At the LDA (VWN) level, SnSeTe (P3m1) (on the lattice of PtSeTe) shows a density of states within about 0.2 eV of the Fermi level of 0.380 states/eV per atom. At the PBE+D3(BJ) level, chromium trioxide (CrO3) (Ama2) shows a longest distance from Cr to its first shell of neighbours of 1.756 Å. According to rev-vdW-DF2, WMoSTe3 (Imm2) (-3% biaxial strain in the (010) plane) has a volume of 22.8 Å³ per atom. According to DFT-PBEsol, Ba2Zr2Pd3O8 (I4/mmm) has a calculated band gap of 0.00 eV. According to SevenNet-l3i5 (machine-learned potential), CuAu-ordered Ga0.5Al0.5N has an energy of formation of -0.98 eV per atom. According to DFT-PBE, Sc4N3F3 (C2) (+2% uniaxial strain along [100], other dimensions held) has a mean electron mass of 1.91 electron masses. At the DFT-PBEsol level, IrPt2PdSi4 (Pm) shows an energy of formation of -0.74 eV per atom. According to DFT-PBEsol, CuIn2 (Fm-3m) has a density of states within about 0.2 eV of the Fermi level of 0.338 states/eV per atom and a mean Fermi velocity of 12.71 10⁵ m/s. According to DFT-PBE, Mg2SnSiO6 (R3) (+3% biaxial strain in the (0001) plane) has a strain normal to the (0001) plane of -1.491 %. At the DFT (r2SCAN) level, VSeO4 (P2_1/c) (spins alternating (010) planes) shows a net moment of 0.00 μB per atom. At the DFT-PBE level, ordered PtGe0.5Si0.5 (Pmc2_1) (+0.75% biaxial strain in the (001) plane) shows a density of states within about 0.2 eV of the Fermi level of 0.255 states/eV per atom, an energy relative to the unstrained cell of 1.122 meV/atom and a mean in-plane stress, positive in tension of 1.683 GPa. According to PET-OMAD-S+D3(BJ) (machine-learned potential), CuLi2F3 (Immm) (at 4.5 GPa) has a volume of 8.5 Å³ per atom. At the DFT-PBE level, rock-salt ScAs (Fm-3m) shows a Poisson's ratio (Hill average) of 0.240, a longitudinal speed of sound in a polycrystal of 5.715 km/s, a transverse speed of sound in a polycrystal of 3.341 km/s and an elastic Debye temperature of 402.3 K. At the hybrid DFT (HSE06) level, TiSiC2 (P6_3mc) (P3m1 order with 50% unlike pairs) shows a calculated band gap of 2.00 eV. At the SevenNet-l3i5 (machine-learned potential) level, Fe5Mo3 (Im-3m) (+3.6% biaxial strain in the (111) plane) shows a volume of 13.2 Å³ per atom. According to PET-MAD-S 1.6+D3(BJ) (machine-learned potential), a 2D form of HfSTe has a lowest optical phonon at the zone centre (negative if imaginary) of 70.13 cm⁻¹. According to DFT-PBEsol, ordered In0.5Ga0.5P (Cm) (-1% biaxial strain in the (001) plane) has a volume of 22.3 Å³ per atom. At the PBE0@PBE level, AlBP2 (Pm) (-1% uniaxial strain along [001]) shows a calculated band gap of 2.09 eV. According to MACE-MPA-0 (machine-learned potential), ordered WGe0.5Si1.5 (Cm) has a bulk modulus of 273 GPa. At the DFT (LDA) level, body-centered cubic ruthenium shows a volume of 13.5 Å³ per atom. In experiments on Ru (P63/mmc), the volume is 13.57 Å³/atom (diffraction). At the PBE+D3(BJ) level, tungsten disulfide (WS2) (P6_3/mmc) (-3% biaxial strain in the (0001) plane, other dimensions held) shows a mean distance to the nearest neighbour of 2.389 Å, a shortest distance from S to its first shell of neighbours of 2.389 Å and a longest distance from S to its first shell of neighbours of 2.389 Å. At the PET-OMat-S (machine-learned potential) level, ordered Hf0.5Zr0.5Ni3 (P-6m2) (remark: without LO-TO splitting) shows a top optical phonon of 250 cm⁻¹. According to HSE06@PBE, CsKH2F4 (I422) (+1.6% biaxial strain in the (001) plane) has a calculated smallest direct gap of 8.646 eV. At the DFT-PBEsol level, InGaPSb (P3m1) shows a lattice constant a of 4.225 Å, a lattice constant c of 6.959 Å, a density of 5.206 g/cm³, a mean distance to the nearest neighbour of 2.482 Å, a shortest distance from Sb to its first shell of neighbours of 2.617 Å and a longest distance from Sb to its first shell of neighbours of 2.821 Å. According to GFN1-xTB (tight binding), In2GaAlN4 (P1) (P1 order with 67% unlike pairs) has a volume of 14.9 Å³ per atom. At the DFT-PBEsol level, ordered Ge0.25Si0.75O2 (Cmmm) (+1.6% biaxial strain in the (001) plane) shows a mean electron mass of 0.41 electron masses. According to DFT-PBEsol, a sheet of NaSbBr4 has an electron affinity of 4.72 eV. According to DFT (r2SCAN), TiMoN (I-4m2) has an energy of formation of -0.92 eV per atom. At the DFT (r2SCAN) level, Zn2AsBr (R3m) (+1.5% uniaxial strain along [11-20]) shows a volume of 25.8 Å³ per atom. At the DFT (LDA) level, NbWSSe3 (P3m1) (-1% biaxial strain in the (0001) plane) shows a density of states within about 0.2 eV of the Fermi level of 0.470 states/eV per atom. According to DFT-PBEsol, Ti2NbVN4 (C2/m) (+3.6% biaxial strain in the (001) plane, other dimensions held) has a density of states within about 0.2 eV of the Fermi level of 0.491 states/eV per atom, an energy relative to the unstrained cell of 51.06 meV/atom and a mean in-plane stress, positive in tension of 22.26 GPa. At the DFT-PBE level, hexagonal delafossite copper scandium oxide shows a calculated band gap of 2.39 eV. Experiment gives CuScO2 (phase not stated) an optical gap of 3.3 eV.